Calculated properties

Within PET-OMat-S (machine-learned potential), Sr4SiIBr3 in P-43m is found to have a cell volume per atom of 44 A^3/atom. Within DFT (PBEsol), Ag2ZnSnS4 in Pmn21 is found to have a cell volume per atom of 22 A^3/atom. Within MACE-MPA-0 (machine-learned potential), rocksalt gallium arsenide is found to have a cell volume per atom of 19 A^3/atom. In the lab, GaAs (F-43m) shows a volume of 22.59 Å³/atom (diffraction). Within rev-vdW-DF2, In2Ge4O11 in P-1 is found to have a cell volume per atom of 16 A^3/atom. Mg4Se3Te in Cm (-1.5% biaxial strain in the (001) plane) was studied in DFT (PBEsol), where its cell volume per atom equals 27 A^3/atom. Within DFT (r2SCAN), AuAg7InSn in Pm (+1.6% uniaxial strain along [001]) is found to have a cell volume per atom of 19 A^3/atom. Within SevenNet-0 (machine-learned potential), TaNb5Sb6 in Cm (remark: doubtful: it relaxed to a cell whose proportions differ from the given one's by over 8%) is found to have a cell volume per atom of 22 A^3/atom. Within PET-OMAD-S (machine-learned potential), HZO (HfZrO4) in Pmmn (+1.5% biaxial strain in the (001) plane) is found to have a cell volume per atom of 11 A^3/atom. W8CoPtSi2 in P422 was studied in DFT (PBEsol), where its cell volume per atom equals 15 A^3/atom. ScGaAl2N4 in Pm was studied in PET-MAD-S 1.6 (machine-learned potential), where its cell volume per atom equals 12 A^3/atom. LaAlO3 in P63/mmc was studied in DFT (r2SCAN), where its cell volume per atom equals 14 A^3/atom. Experimentally, LaAlO3 (Pm-3m) has a volume of 11.08 Å³/atom (diffraction). Cu2NiO3 in P4_2/mmc (-1.2% uniaxial strain along [110]) was studied in DFT (LDA), where its cell volume per atom equals 10 A^3/atom.